We ran vdW-DF2 on tetrataenite (NiFe) ((110) in-plane biaxial strain of +0.5%) (remark: without LO-TO splitting) and found that its highest zone-center phonon frequency is 253 cm-1.

We ran HSE06+D3(BJ) on TiNbSe₄ (space group P2/m) ((001) in-plane biaxial strain of -1%) and found that its calculated band gap is 0.00 eV.

When 1T-HfSe₂ (under uniaxial strain of +1% in the [0001] direction, other dimensions fixed) is calculated with TPSSh, the calculated band gap is 1.04 eV. When unstrained HfSe2 (P-3m1) is measured, the band gap is 1.1 eV.

We ran SCAN on ordered BeS₀.₅Se₀.₅ (space group P4̄m2) ((100) in-plane biaxial strain of +1%) and found that its energy relative to the unstrained cell is 1.685 meV/atom and its mean in-plane stress, positive in tension is 1.999 GPa.

We ran DFT-PBEsol on wurtzite-derived Mg₂PN₃ ((100) in-plane biaxial strain of +2%) and found that its lowest optical phonon at the zone centre (negative if imaginary) is 218.5 cm⁻¹, its mean electronic relative permittivity is 4.339 and its long-wavelength refractive index (mean over directions) is 2.083.

When VGeBi (space group I4mm) is calculated with PET-OMAD-S (machine-learned potential), the formation energy is 0.16 eV/atom.

When FePt₂ (space group Immm) is calculated with DFT-PBEsol (remark: without LO-TO splitting), the highest zone-center phonon frequency is 220 cm-1.

When CsInSe2 (space group C2/c) is calculated with optB88-vdW, the formation energy is -0.95 eV/atom.

When KMg₄As₃ (space group R3̄m) is calculated with DFT-PBEsol (remark: without LO-TO splitting), the highest zone-center phonon frequency is 344 cm-1.

When Hf3TiIn (space group Imm2) is calculated with PET-OMAD-S (machine-learned potential), the highest zone-centre vibration of the computed cell is 207.2 cm⁻¹ and the energy of mixing from Ti4In and Hf4In in the Immm structure is 4.755 meV/atom.

We ran DFT (LDA) on Na₃Ir₃SeS₅ (space group Cm) and found that its calculated band gap is 0.80 eV.

We ran DFT (LDA) on TiNbMoCu (space group F4̄3m) and found that its calculated band gap is 0.00 eV.

When Sn₆AsP₅ (space group Cm) is calculated with SCAN+rVV10, the mean electron effective mass is 0.10 m_e.

We ran DFT-r2SCAN on RbGaH (space group R3̄m) (constrained to the KGaH lattice) and found that its mean distance from the Rb site to its 4 nearest neighbours is 2.745 Å.

We ran DFT-r2SCAN on CMn₂ (space group P3̄m1) and found that its density of states within about 0.2 eV of the Fermi level is 0.604 states/eV per atom, its mean Fermi velocity is 3.500 10⁵ m/s, its spin polarisation near the Fermi level is -29.01 % and its largest spin moment on one atom is 2.644 μB.

When LaInGe (space group C2/m) is calculated with r2SCAN+D3(BJ), the density of states within about 0.2 eV of the Fermi level is 0.434 states/eV per atom.

We ran MN12-SX on MgScPt (space group Cmcm) (-4.5% biaxial strain in the (001) plane) and found that its density of states within about 0.2 eV of the Fermi level is 0.473 states/eV per atom.

We ran DFT-r2SCAN on Ta₃Nb₂CN₄ (space group P6̄m2) and found that its volume is 10.9 Å³/atom.

We ran MACE-MPA-0 (machine-learned potential) on HfIn₃N₄ (space group Pm3̄m) ((110) in-plane biaxial strain of +1.6%) and found that its energy relative to the unstrained cell is 5.416 meV/atom and its mean in-plane stress, positive in tension is 4.122 GPa.

We ran DFT-PBEsol on ε-TiO ((0001) in-plane biaxial strain of +4.5%) and found that its density of states within about 0.2 eV of the Fermi level is 0.153 states/eV per atom, its energy relative to the unstrained cell is 55.74 meV/atom and its mean in-plane stress, positive in tension is 18.86 GPa.

We ran mBEEF on NaGaIn₂Cl₆ (space group R3̄) and found that its calculated band gap is 2.87 eV.

We ran r2SCAN+rVV10 on Hf₆N₂O (space group P3̄1m) (under 5 GPa) and found that its volume is 14.8 Å³/atom.

When RbCs2As (space group Fm-3m) is calculated with DFT-PBEsol, the formation energy is -0.23 eV/atom.

We ran PET-OMAD-S (machine-learned potential) on HfZr2CN2 (space group I4mm) (remark: without LO-TO splitting) and found that its highest zone-center phonon frequency is 593 cm-1.

We ran rev-vdW-DF2 on YScSb (space group P4/nmm) and found that its density of states within about 0.4 eV of the Fermi level is 0.884 states/eV per atom.

We ran DFT-HSE06 on SrMn₂Sb₂ (space group P3̄m1) (remark: not the ground state; doubtful: it relaxed to a cell whose proportions differ from the given one's by over 8%) and found that its net magnetic moment is 2.00 μB/atom.

When MgSnSe₂ (space group R3̄m) (under 2 GPa) is calculated with DFT (LDA), the volume is 22.7 Å³/atom.

When AgTaCl₆ (space group R3̄) ((0001) in-plane biaxial strain of -0.75%) is calculated with DFT-HSE06, the calculated smallest direct gap is 3.331 eV.

We ran DFT-r2SCAN on ordered Mg₀.₄Zn₀.₂Cd₀.₄O (space group Imm2) and found that its formation energy is -1.91 eV/atom.

We ran MACE-MPA-0 (machine-learned potential) on NiAg₄Sn (space group C2/m) (remark: doubtful: it relaxed to a cell whose proportions differ from the given one's by over 8%) and found that its bulk modulus is 81 GPa.

When AgZnInSe₃ (space group Cm) is calculated with DFT-HSE06, the calculated band gap is 0.95 eV.

We ran PET-OMat-S (machine-learned potential) on ordered Cd₀.₇₅Zn₀.₂₅S₀.₇₅Te₀.₂₅ (space group P3m1) (under biaxial strain of +3% in the (0001) plane, other dimensions fixed) and found that its lowest optical phonon at the zone centre (negative if imaginary) is 29.89 cm⁻¹.